Calculated properties

Compound, Symmetry, Case, Functional, Remark, Result, lab value
Cd2Sn2SbP3, "C2, #5", (310) face, r²SCAN, may be polar, surface energy 0.64 J/m^2, -
BaLa2ZnO5, I4/mcm, -, r²SCAN, -, mean atomic volume 15.3 Å³ per atom, volume = 15.37 Å³/atom (diffraction)